wurtzite MgS (space group P63mc) by PBE (remark: without LO-TO splitting) => top zone-centre optical mode 328 cm⁻¹ [lab value: MgS (Fm-3m): highest zone-centre phonon 240 cm⁻¹ (infrared spectroscopy)]
high-temperature clinoenstatite (magnesium metasilicate) (space group C2/c), +2% uniaxial strain along [010] by PBEsol => distance from Mg to its farthest first-shell neighbor 2.327 Å, mean transverse normal strain -0.513 %
Pb3S2Se (space group I4/mmm), +1.6% biaxial strain in the (001) plane by PBE => CBM effective mass 0.16 m0
Sc2NbVAl4Sb4 (space group C222) by PBE => calculated bandgap energy 0.0 eV
La2FeAlO6 (space group R-3), -1% biaxial strain in the (0001) plane by MACE-MPA-0 (machine-learned potential) => average volume per atom 12 A^3/atom
Cs2RbMnF6 (space group I4/mmm) by PBE+U => average volume per atom 21 A^3/atom
Rb2Mg8YLuSb8 (space group C2/m), +2% biaxial strain in the (001) plane, other dimensions held by PBEsol => CBM effective mass 0.27 m0
B2AlSb3 (space group Imm2) by HSE06@PBE => calculated smallest valence-to-conduction band gap at the same k-point 1.143 eV
Sr2Ir2O5 (space group P4/mmm) by MACE-MPA-0 (machine-learned potential) => formation energy -1.6 eV atom⁻¹
VReS4, sheet, -2% biaxial strain in its plane by r2SCAN => ionization potential (IP) 5.8 eV
Al2SeS (space group P-6m2) by PET-OMat-S+D3(BJ) (machine-learned potential) => minimum optical phonon frequency ω_min at the Γ point (imaginary modes negative) 23.54 cm⁻¹
TaSbO5 (space group I4mm) by HSE06@PBE => calculated bandgap energy 3.8 eV
Al2MoO6 (space group P-31m) by vdW-DF-C09 => average volume per atom 9 A^3/atom
Sr4Ti2CrO10 (space group I4/mmm) by r2SCAN => net magnetic moment μ 0.1 μB per atom
IGZO (InGaZnO4) (space group R3m), +1.5% biaxial strain in the (0001) plane, other dimensions held by PBE => total energy per atom referenced to zero strain 5.751 meV atom⁻¹, avg. in-plane stress (+ = tension) 4.891 GPa
MgMnO2 (space group P3m1) by PBE (remark: not the ground state) => formation energy -2.0 eV atom⁻¹
PbSi3 (space group P3m1) by r2SCAN => calculated bandgap energy 0.0 eV
Nd2AlGaO6 (space group R-3) by HSE06 => maximum atom-resolved spin moment 2.827 Bohr magnetons
Sr2Zn5Cd5 (space group P-6m2) by PBE => density of states N(E) averaged over approximately E_F ± 0.4 eV 0.422 states/eV per atom
W3CrN4 (space group P3m1) by PET-OMat-S (machine-learned potential) => average volume per atom 12 A^3/atom
AlB3N4 (space group Pmm2) by PBE+D4 => average volume per atom 10 A^3/atom
Ru2CB (space group R-3m) by r2SCAN => ρ_calc 9.267 g/cm³, nearest-neighbor distance averaged over all atoms 2.163 Å, lattice parameter along the a axis 3.248 Å, c-axis lattice parameter 13.23 Å, average distance from the Ru site to its 6 nearest neighbors 2.176 Å
Zn2GaAl3O8 (space group Cm) by PBEsol => formation energy -2.4 eV atom⁻¹
RbLiTa2O6 (space group R32), at 20 GPa by GLLB-SC => CBM effective mass 0.61 m0
AgScGe2O6 (space group R-3) by PBEsol => formation energy -1.8 eV atom⁻¹
Zr2PbO3 (space group P-6m2), at 3 GPa by PBEsol => volumetric strain -3.378 %
CdHgTe2 (space group Cm) by r2SCAN => lattice parameter along the a axis 15.38 Å, b 4.647 Å, c-axis lattice parameter 13.12 Å, ρ_calc 6.669 g/cm³, nearest-neighbor distance averaged over all atoms 2.841 Å
RhCuAl2 (space group Fm-3m) by MACE-MPA-0 (machine-learned potential) => G_H 46.48 GPa, Young's modulus (Voigt–Reuss–Hill average) 127.5 GPa, elastic stiffness coefficient c11 186.4 GPa, elastic stiffness coefficient c12 155.6 GPa, elastic stiffness coefficient c44 93.25 GPa, Hill-averaged Poisson ratio 0.372
indium monoselenide (InSe) (space group R3m), +0.75% biaxial strain in the (0001) plane by B3LYP => calculated bandgap energy 1.1 eV [lab value: unstrained InSe (γ, R3m): band gap 1.25 eV (single crystal, 298 K, PL peak energy, exfoliated multilayer flake about 20 nm thick, photoluminescence)]
Li5SbO (space group F-43m) by PBEsol => average volume per atom 16 A^3/atom
ScInO3 (space group R-3), +1% biaxial strain in the (0001) plane, other dimensions held by PBEsol => total energy per atom referenced to zero strain 2.797 meV atom⁻¹, avg. in-plane stress (+ = tension) 3.786 GPa
RuNiAl4 (space group R-3m) by PBE => density of states N(E) averaged over approximately E_F ± 0.2 eV 0.547 states/eV per atom